Simulation summary

formula & symmetry & functional & remark & atomic volume [Å3/atom] & experimental value \\
\hline
TeS & C2 & HSE06+D3(BJ) & - & 27.0 & - \\
Zr$_5$ZnPb$_3$ & P6$_3$/mcm, hexagonal & r²SCAN & - & 22.1 & - \\
HfTa & Pm$\bar{3}$m, cubic & HSE06 & - & 20.1 & - \\
Nb$_2$CuSi$_2$ & Immm, orthorhombic & PET-OMAD-S (machine-learned potential) & - & 14.4 & - \\
AgCuIn$_2$Bi$_2$ & F222, orthorhombic & PET-MAD-S 1.6 (machine-learned potential) & - & 23.6 & - \\
antiperovskite Sc3InN & Pm-3m & PET-MAD-S 1.6 (machine-learned potential) & - & 17.7 & volume 17.60 Å³/atom (diffraction) \\
Pt$_4$Ni$_3$Ga & I4/mmm, tetragonal & r²SCAN & doubtful & 13.4 & - \\
Nb$_5$GaSn$_2$ & C2/c, monoclinic & r²SCAN & - & 18.4 & Nb5GaSn2 (I4/mcm): volume 18.13 Å³/atom (diffraction) \\